DFT results

Cd₂EuSbAs [P-3m1], (2,2) superlattice | MACE-MPA-0 (machine-learned potential) | energy of formation: -0.56 eV per atom
indium selenide InSe, nanosheet, bilayer, parallel stacking, Se over Se | optB86b-vdW | electron affinity: 4.75 eV
Be4CuMg [F-43m] | SevenNet-0 (machine-learned potential) | volume: 10.1 Å³ per atom
hcp Lu | PBE | volume: 29.2 Å³ per atom [experiment: volume = 29.50 Å³/atom (diffraction)]
tungsten oxide WO₂, nanosheet, double layer, 180° relative rotation, O facing a hollow of the other layer | LDA | ionization potential: 6.49 eV
magnesium zinc cadmium oxide MgZnCd₂O₄ [P-4m2], (2,2) superlattice | PBEsol | volume: 13.9 Å³ per atom
CdBr2, sheet, two layers, turned 180°, Br over Br | HSEsol | computed smallest direct gap: 4.280 eV
B2 MgLi [Pm-3m] | PBE | lattice constant a: 3.433 Å | density: 1.283 g/cm³ | mean distance to the nearest neighbour: 2.973 Å | mean distance from Mg to its 8 nearest neighbours: 2.973 Å
Si₄C₂SnGe [Pm], (1,1) superlattice | PET-OMat-S (machine-learned potential) | volume: 16.9 Å³ per atom
titanium tantalum niobium carbide TiTaNbC₃ [P3m1] | r²SCAN | density of states within about 0.4 eV of the Fermi level: 0.304 states/eV per atom
SnGeTe₂ [R3m], (4,4) superlattice | PET-OMat-S (machine-learned potential) | volume: 30.8 Å³ per atom
C15 HfZn2 [Fd-3m] | PET-MAD-S 1.6 (machine-learned potential) | energy of formation: -0.27 eV per atom